DFT results

Sc9ZrAl2 in P4/mmm, neutral aluminum on the scandium site (AlSc) (site 1 of 4), 24-atom cell
functional: HSE06
electronic DOS in a window of about ±0.4 eV centered on the Fermi energy: 0.912 states/eV per atom

Ag2Al2SSe3 in C2
functional: TASK
electron effective mass m*: 0.23 m_e

BaZn2AlGe in I4mm, neutral zinc vacancy (VZn), 25-atom cell, from the pure elements
functional: PET-MAD-S 1.6 (machine-learned potential)
formation energy: 0.9 eV

Sc4InC2S(11-20) in P-6m2, 5.0 Å film
functional: vdW-DF3-opt1
electron work function: 3.6 eV

silver gallium telluride in I-42d, substitutional tin impurity at the tellurium site (SnTe), 1 in 16
functional: HSE06
length of lattice vector a: 6.376 Å
lattice parameter c: 12.16 Å
average bond length at the dopant site (4 nearest neighbors): 2.731 Å
relative variation of the volume per atom: -0.079 %

beta-lead(II) oxide, substitutional tantalum impurity at the lead site (TaPb), 1 in 16
functional: LDA
remark: doubtful
calculated largest spacing between adjacent energy levels near the Fermi level: 0.878 eV
lab value: undoped PbO (orthorhombic beta, Pbcm): band gap = 2.5 eV

double perovskite barium dysprosium niobate, substitutional antimony impurity at the niobium site (SbNb), 1 in 4
functional: PBEsol
length of lattice vector a: 8.412 Å
average bond length at the dopant site (6 nearest neighbors): 1.999 Å
relative variation of the volume per atom: -0.022 %

L10 VIr in P4/mmm, Sn substituting for Ir, 1 in 16
functional: PBEsol
electronic DOS in a window of about ±0.4 eV centered on the Fermi energy: 0.948 states/eV per atom

TlCuF3(100) in I4/mcm, 11.9 Å film
functional: r²SCAN
γ_surf: 0.3 J m-2

Ga5NPAs3 in Cm, neutral gallium vacancy (VGa) (site 2 of 5), 30-atom cell, from the pure elements
functional: r²SCAN
formation energy: 3.9 eV

Au2CuIn2Sn in P-4m2, Pd substituting for Cu, 1 in 4
functional: PBEsol
substitution energy: -0.6 eV

CaAgCu4 in F-43m, Na substituting for Ca, 1 in 4
functional: r²SCAN
substitution energy: 1.0 eV